First-principles data

Within PET-OMat-S (machine-learned potential), MgZnTe2 [P-4m2] is found to have an average volume per atom of 32.0 Å³/atom.
Within PBE0@PBE, ZnCaC₂O₆ [R3̄] is found to have a theoretical band gap of 7.02 eV.
Within PBE, Sn3Ge3N8 [R3] is found to have a calculated density of 6.023 g/cc, a mean NN distance of 1.911 Å, an a-axis lattice constant of 10.19 Å, a unit-cell edge length c of 6.314 Å and a mean distance between the tin site and the 4 closest atoms of 2.039 Å.
Within PBE, fluorite-type SnO₂ is found to have a theoretical Eg (direct) of 1.496 eV. When SnO2 (rutile, P42/mnm) is measured, the band gap is 3.8 eV (powder, UV-vis-NIR diffuse reflectance).
LaBi2FeO6 [R3] was studied in PBEsol, where its maximum local spin moment equals 3.893 μ_B.
PdPtFe₂ [Pmm2] (spins ferromagnetic) was studied in PBE, where its magnetic moment per atom equals 1.59 μB/atom.
AlGa₂As₃ [Imm2] (+1.5% biaxial strain in the (001) plane) was studied in PBEsol, where its hole effective mass (harmonic mean over directions) equals 0.107 m0, its total energy per atom referenced to zero strain equals 3.387 meV per atom and its ⟨σ∥⟩ (tension positive) equals 1.581 GPa.
α-GeTe [R3m] was studied in r²SCAN+rVV10, where its shear modulus (VRH average) equals 28.65 GPa, its E_Hill equals 68.34 GPa, its elastic tensor component C11 equals 100.8 GPa, its elastic tensor component C12 equals 19.09 GPa and its elastic tensor component C13 equals 20.50 GPa. Measurements on it find a shear modulus of 23.4 GPa (ultrasonic pulse-echo time of flight) and a Young's modulus of 58.5 GPa (rhombohedral, ceramic, 300 K, derived from ultrasonic sound velocities).
hexagonal In₂ZnS₄ [P6₃mc] (-2% uniaxial strain along [1-100]) was studied in LDA (remark: doubtful: the gap is so narrow that the bands may be crossed or inverted), where its theoretical Eg (direct) equals 0.100 eV. Measurements on unstrained In2ZnS4 (hexagonal, P63mc) find a band gap of 2.5 eV (powder, 300 K, UV-Vis diffuse reflectance).
NaLiAl2O4 [C2/m] (+2.4% shear strain between [001] and [010]) was studied in PBEsol, where its total energy per atom referenced to zero strain equals 2.154 meV per atom and its shear stress σs equals 3.245 GPa.
Within r²SCAN, infinite-layer FeSrO₂ [P4/mmm] is found to have a magnetic moment per atom of 0.90 μB/atom.
Within rev-vdW-DF2, 1T-TaSe2 [P-3m1] (+2% biaxial strain in the (0001) plane) is found to have an out-of-plane strain normal to (0001) of -1.180 %.
ordered Si₀.₅Sn₀.₅ [Cm] (+1.5% biaxial strain in the (001) plane) was studied in LDA, where its theoretical band gap equals 0.00 eV.
Within LDA, ordered Mg₀.₅Cd₀.₂₅Zn₀.₂₅O [P4/mmm] (+3% biaxial strain in the (001) plane, other dimensions held) is found to have a total energy per atom referenced to zero strain of 20.30 meV per atom and a ⟨σ∥⟩ (tension positive) of 9.955 GPa.
Within MACE-MPA-0 (machine-learned potential), IrMn₄Li₇O₁₂ [C2] is found to have a minimum optical phonon frequency ω_min at the Γ point (imaginary modes negative) of 58.16 cm-1.
Within GW (G₀W₀@PBE), wurtzite GaN [P6₃mc] (+3% biaxial strain in the (0001) plane, other dimensions held) is found to have a theoretical Eg (direct) of 2.226 eV. In experiments on unstrained GaN (2H, P63mc), the band gap is 3.5 eV (2 K, gap at Gamma).
Sn₃Ba₂ [Immm] was studied in r²SCAN, where its near-Fermi-level density of states (DOS, window half-width ≈ 0.2 eV) equals 0.497 states/eV per atom.
Sr₂TeCl₂ [Ibam] was studied in HSE06@PBE, where its theoretical Eg (direct) equals 3.363 eV.
rock-salt NbC [Fm-3m] (at 3 GPa) was studied in PBEsol, where its a-axis lattice constant equals 4.434 Å, its calculated density equals 7.995 g/cc, its mean NN distance equals 2.217 Å, its shortest Nb–neighbor distance in the first coordination shell equals 2.217 Å, its distance from niobium to the furthest atom in its first coordination sphere equals 2.217 Å and its relative change in volume ΔV/V0 equals -0.909 %. As measured, NbC (face centered cubic, Fm-3m) at ambient pressure has a = 4.47 Å. As measured, NbC (face-centred cubic, Fm-3m) at ambient pressure has a density of 7.82 g/cm³.
NiCoRu₂ [P4/mmm] was studied in LDA (remark: doubtful), where its ΔEf equals 0.31 eV/atom.
GaCd₂Tb [Fm3̄m] was studied in PBEsol, where its calculated density equals 8.773 g/cc, its mean NN distance equals 3.032 Å, its a-axis lattice constant equals 7.002 Å and its mean distance between the cadmium site and the 8 closest atoms equals 3.032 Å.
Within LDA, GaAuH₄ [Cmmm] (remark: doubtful: it includes the strain energy of another functional's geometry) is found to have a ΔEf of 0.22 eV/atom.
Within PBE+D3(BJ), InP [R3̄m] is found to have a calculated density of 4.703 g/cc, a mean NN distance of 2.391 Å, an a-axis lattice constant of 4.145 Å, a unit-cell edge length c of 20.76 Å and a mean distance between the indium site and the 4 closest atoms of 2.633 Å. In experiments on InP (cubic -43m, F-43m), the density is 4787 kg/m³.
Al2NiAg [R3m] was studied in PBEsol, where its in-plane ρ0 × λ (⊥ c) equals 9.877 10⁻¹⁶ Ω m² and its ρ0 × λ (∥ c) equals 10.76 10⁻¹⁶ Ω m².
Within PBE, w-InN (+3% biaxial strain in the (0001) plane, other dimensions held) is found to have a total energy per atom referenced to zero strain of 23.51 meV per atom and a ⟨σ∥⟩ (tension positive) of 7.651 GPa.
Within HSEsol, ordered Ge₀.₁Si₀.₉ [I4̄] (-2.4% biaxial strain in the (001) plane) is found to have a theoretical band gap of 0.80 eV.
Within PBE+D3(BJ), ZnTe [F4̄3m] (+0.8% biaxial strain in the (001) plane) (remark: without LO-TO splitting) is found to have a highest Γ-point phonon frequency of 196 cm-1. In the lab, unstrained ZnTe (zinc blende, F-43m) shows a highest zone-centre phonon of 177 cm⁻¹ (single crystal, 300 K, off-resonance Raman).
Within rigid-ion Morse (force field), AlZnScO₄ [R3m] (-3% biaxial strain in the (0001) plane, other dimensions held) is found to have a minimum optical phonon frequency ω_min at the Γ point (imaginary modes negative) of 123.4 cm-1.
Within PET-MAD-S 1.6 (machine-learned potential), GaIn₂B₃N₆ [Cm] (remark: without LO-TO splitting) is found to have a highest Γ-point phonon frequency of 1147 cm-1.
Within PBEsol, GaSc₂Y₃N₆ [P3m1] (-1.6% biaxial strain in the (11-20) plane) is found to have a total energy per atom referenced to zero strain of 7.681 meV per atom and a ⟨σ∥⟩ (tension positive) of -6.212 GPa.
NiCoRuSi₆ [P3m1] (+0.75% biaxial strain in the (0001) plane) was studied in PBE, where its average volume per atom equals 13.9 Å³/atom.
Within PBE+SOC, NbN [Fm3̄m] is found to have an average volume per atom of 11.0 Å³/atom. In experiments on it, the volume is 10.57 Å³/atom (diffraction).